Calculated properties

We ran r2SCAN meta-GGA on ScGaAlN<sub>3</sub> [P3m1] (remark: doubtful: it includes the strain energy of another functional's geometry) and found that its formation energy from the elements is -1.20 eV atom⁻¹.

We ran DFT (PBEsol) on perovskite SrTaNO2 [I4/mcm] (+4.5% biaxial strain in the (100) plane, other dimensions held) and found that its average distance from each atom to its closest neighbor is 2.199 Å, its shortest O nearest-neighbour distance is 2.041 Å and its d<sub>max</sub> from O to its first coordination shell is 2.060 Å.

When ScTaB<sub>2</sub> [Pmn2<sub>1</sub>] (+0.75% (010) biaxial strain) is calculated with DFT (PBEsol), the lattice parameter along the a axis is 3.159 Å, the b lattice parameter is 6.406 Å, the c is 4.738 Å, the ρ<sub>calc</sub> is 8.574 g cm⁻³, the average distance from each atom to its closest neighbor is 2.148 Å and the shortest Ta nearest-neighbour distance is 2.382 Å.

We ran DFT-LDA on ordered MnZr<sub>0.5</sub>Ti<sub>0.5</sub>O<sub>3</sub> [R3] (-1.5% (0001) biaxial strain) and found that its maximum atom-resolved spin moment is 4.154 Bohr magnetons, its total energy per atom referenced to zero strain is 5.378 meV/atom and its mean biaxial stress (tension positive) is -5.107 GPa.

When ThCu<sub>2</sub>Pb<sub>2</sub> [P4/nmm] (constrained to the ThCu<sub>2</sub>Sn<sub>2</sub> lattice) is calculated with r²SCAN+SOC, the calculated band gap is 0.00 eV.

We ran r2SCAN meta-GGA on platinum dibismuthide (PtBi<sub>2</sub>) [P31m] and found that its electronic density of states near the Fermi level (within about 0.2 eV) is 0.384 states/eV per atom.

We ran DFT (PBE) on ordered Zr<sub>0.25</sub>Ti<sub>0.75</sub>O<sub>2</sub> [Cmmm] (-1.6% (010) biaxial strain) and found that its V/N is 11.0 Å³ per atom.

We ran PET-MAD-S 1.6 (machine-learned potential) on K<sub>2</sub>SnAs<sub>2</sub> [Ibam] and found that its lowest optical phonon frequency at Γ (imaginary shown as negative) is 41.40 cm⁻¹.

We ran PBEsol+U on DyAl [Pm-3m] and found that its total magnetic moment per atom is 2.31 μB/atom.

When KSrCO<sub>3</sub>F [P-6m2] (+4.5% axial strain along [0001] at fixed cross-section) is calculated with DFT-LDA, the total energy per atom referenced to zero strain is 11.37 meV/atom and the uniaxial stress (+ tensile, − compressive) is 4.989 GPa.

We ran DFT (PBEsol) on matlockite (PbFCl) [P4/nmm] (at 6 GPa) and found that its lattice parameter along the a axis is 3.963 Å, its c is 6.962 Å, its ρ<sub>calc</sub> is 7.948 g cm⁻³, its average distance from each atom to its closest neighbor is 2.641 Å, its shortest Pb nearest-neighbour distance is 2.474 Å and its d<sub>max</sub> from Pb to its first coordination shell is 2.474 Å. Experimentally, PbFCl (matlockite, P4/nmm) at ambient pressure has a = 4.09, c = 7.21 Å and a density of 7.111 g/cm³ (X-ray density).

When ordered Cu<sub>3</sub>Al<sub>0.5</sub>Ga<sub>0.5</sub> [Pmm2] (at 15 GPa) is calculated with DFT-LDA, the electronic density of states near the Fermi level (within about 0.2 eV) is 0.292 states/eV per atom.

We ran HSE06 hybrid DFT on ZrHf3O8 [C2/m] (at 6 GPa) and found that its calculated direct gap E<sub>g</sub>,dir is 5.599 eV.

We ran DFT (PBEsol) on TiCo [P-6m2] and found that its electronic density of states near the Fermi level (within about 0.2 eV) is 1.353 states/eV per atom and its Fermi-surface average of v<sub>F</sub> is 2.230 10⁵ m/s.

We ran HSE06@PBE on SiSSe [I2<sub>1</sub>2<sub>1</sub>2<sub>1</sub>] (constrained to the GeSSe lattice) and found that its calculated direct gap E<sub>g</sub>,dir is 3.503 eV.

We ran HSE06@PBE on ordered InGa<sub>0.5</sub>Al<sub>0.5</sub>O<sub>3</sub> [R3] (+2% (0001) biaxial strain) and found that its calculated direct gap E<sub>g</sub>,dir is 3.713 eV.

When RuAl<sub>2</sub>N<sub>3</sub> [Pmmn] is calculated with DFT (PBEsol), the electronic density of states near the Fermi level (within about 0.4 eV) is 0.323 states/eV per atom.

We ran r²SCAN+D3(BJ) on ordered W<sub>0.5</sub>Mo<sub>0.5</sub>PI [Pmc2<sub>1</sub>] (at 4 GPa) and found that its lattice parameter along the a axis is 3.379 Å, its b lattice parameter is 12.06 Å, its c is 6.098 Å, its ρ<sub>calc</sub> is 7.958 g cm⁻³, its average distance from each atom to its closest neighbor is 2.515 Å and its shortest W nearest-neighbour distance is 2.414 Å.

We ran EAM (force field) on Ag [Fm-3m] (-3% uniaxial strain along [110]) and found that its V/N is 16.9 Å³ per atom. As measured, unstrained Ag (Fm-3m) has a volume of 17.05 Å³/atom (293 K, diffraction).

We ran WC on lithium bismuthate (LiBiO<sub>3</sub>) [R-3c] and found that its formation energy from the elements is -1.23 eV atom⁻¹.

We ran PBE+D3(BJ) on Ti₃ReS₄Se₄ [P6̄m2] and found that its V/N is 19.4 Å³ per atom.

We ran MACE-MPA-0 (machine-learned potential) on InScS<sub>3</sub> [P6<sub>3</sub>/mmc] and found that its lowest optical phonon frequency at Γ (imaginary shown as negative) is 40.49 cm⁻¹.

We ran PW91 on HfZr2TiN4 [Pmm2] (+0.75% uniaxial strain along [100]) and found that its electronic density of states near the Fermi level (within about 0.2 eV) is 0.376 states/eV per atom.

When a nanosheet of WSeTe (in-plane strain: +2.4%, biaxial) is calculated with DFT (PBEsol), the total energy per atom referenced to zero strain is 14.58 meV/atom and the average in-plane stress σ<sub>2D</sub> (+ tensile, − compressive) is 2.839 N/m.

When Rb2AgTiF6 [Fm-3m] is calculated with DFT (PBE), the formation energy from the elements is -2.67 eV atom⁻¹.

When cubic BaF2 [Fm-3m] (+0.8% uniaxial strain along [111]) is calculated with DFT (PBE), the calculated band gap is 6.75 eV. In the lab, unstrained BaF2 (cubic fluorite, Fm-3m) shows a band gap of 11.0 eV.

We ran DFT (PBE) on V<sub>6</sub>AlSb [Pm-3] and found that its V/N is 14.6 Å³ per atom.

When Cu<sub>2</sub>WS<sub>2</sub>Se<sub>2</sub> [Fmm2] (at 6 GPa) is calculated with PBE+D3(BJ), the lattice parameter along the a axis is 7.488 Å, the b lattice parameter is 7.618 Å, the c is 9.289 Å, the ρ<sub>calc</sub> is 6.681 g cm⁻³, the average distance from each atom to its closest neighbor is 2.281 Å and the shortest Se nearest-neighbour distance is 2.362 Å.

We ran LDA+U on BaY<sub>2</sub>FeO<sub>5</sub> [Immm] and found that its total magnetic moment per atom is 0.44 μB/atom.

When Al<sub>2</sub>B<sub>2</sub>N<sub>3</sub>P [Pmm2] is calculated with DFT-LDA, the electron effective mass m* is 0.38 mₑ.

We ran DFT (PBEsol) on EuGaO3 [C2/m] (+1.6% uniaxial strain along [100]) and found that its lattice parameter along the a axis is 13.11 Å, its b lattice parameter is 3.636 Å, its c is 5.799 Å, its ρ<sub>calc</sub> is 6.489 g cm⁻³, its average distance from each atom to its closest neighbor is 1.978 Å and its shortest Eu nearest-neighbour distance is 2.324 Å.

We ran DFT (PBEsol) on ordered Sc<sub>0.5</sub>In<sub>0.5</sub>N [P3m1] (-1.5% (0001) biaxial strain) and found that its lattice parameter along the a axis is 3.483 Å, its c is 5.564 Å, its ρ<sub>calc</sub> is 5.336 g cm⁻³, its average distance from each atom to its closest neighbor is 2.103 Å, its shortest N nearest-neighbour distance is 2.091 Å and its d<sub>max</sub> from N to its first coordination shell is 2.172 Å.